First-principles data

WGa2B2 [Imm2] | DFT-LDA | theoretical electronic band gap: 0.00 eV
half-Heusler MnPdSb | DFT (PBEsol) | density: 8.195 g cm⁻³ | mean distance to the closest neighbouring atom: 2.651 Å | a: 6.122 Å | average Pd-site bond length (8 nearest neighbors): 2.651 Å [measured: a = 6.26 Å (half-Heusler)]
CuIn [R-3m] | DFT (PBEsol) | E_form: 0.15 eV per atom
theta-TaN [P-6m2] | DFT (PBEsol) | cell volume per atom: 10.7 Å³ per atom [measured: volume = 10.78 Å³/atom (diffraction)]
SnGe7Se8 [Cm] | PBE0@PBE | theoretical electronic band gap: 2.01 eV
As2Se3 [C2/m] | PET-OMAD-S+D3(BJ) (machine-learned potential) (remark: without LO-TO splitting) | highest optical phonon frequency at Γ: 238 1/cm
B2 YZn [Pm-3m], -1% biaxial strain in the (111) plane | DFT (PBEsol) (remark: without LO-TO splitting) | highest optical phonon frequency at Γ: 153 1/cm
Zn8Se7Te [R3m] | DFT-LDA | harmonic mean of the directional hole effective masses: 0.273 mₑ